Simulation summary

DFT-r2SCAN predicts that monoclinic GeSi2O6 (P21, monoclinic) has a magnetic moment per atom of 0.00 μB/atom. DFT-r2SCAN gives MgClF (P4/nmm) a volumetric mass density of 2.81 g cm⁻³, a signed distance to the hull of all other phases (positive above) of 175 meV/atom and a cohesive energy of 4.12 eV per atom. r2SCAN+rVV10 gives orthorhombic Tl3PbBr5 a cell volume per atom of 32.3 Å³ per atom. As measured, it has a volume of 33.08 Å³/atom (diffraction). an independent-particle absorption spectrum (r2SCAN, shifted to HSE06's gap) gives monoclinic ordered GeI0.5Cl1.5 (Pm, monoclinic) (gap: HSE06, wavelength: 589, thickness: 500) a calculated optical absorption edge minus bandgap of 0.08 eV and a refractive-index anisotropy at 589 nm of 0.896. DFT-PBEsol predicts that orthorhombic HfAuSi (Pnma, orthorhombic) has a volumetric mass density of 13.37 g cm⁻³ and a density of states at the Fermi level of 0.42 per eV per atom. DFT-r2SCAN predicts that PbBiO2I (I4mm) has a volumetric mass density of 8.42 g cm⁻³, a signed distance to the hull of all other phases (positive above) of 17 meV/atom and a cohesive energy of 3.62 eV per atom. r2SCAN+rVV10 gives tetragonal Cd2SeCl2 (I-4m2, tetragonal) a calculated E_gap of 2.05 eV. isotropic Eliashberg theory in r2SCAN predicts that cubic LiZrRuSn (F-43m, cubic) has an isotropic Eliashberg T_c (r2SCAN) of 10.4 K. DFT-HSE06 predicts that monoclinic Na2TiSe2S (C2/c, monoclinic) has a calculated min. direct gap of 1.76 eV. DFT-r2SCAN gives monoclinic TiVH2 (P2/m, monoclinic) an E_form of -0.31 eV per atom. DFT-HSE06 predicts that rhombohedral ZnGa2GeO6 (R3, rhombohedral) has a calculated min. direct gap of 4.22 eV, a volumetric mass density of 6.45 g cm⁻³ and a signed distance to the hull of all other phases (positive above) of 80 meV/atom. DFT-r2SCAN gives orthorhombic OsTeS (Pmn21, orthorhombic) a volumetric mass density of 10.01 g cm⁻³, a signed distance to the hull of all other phases (positive above) of 123 meV/atom and a cohesive energy of 4.65 eV per atom.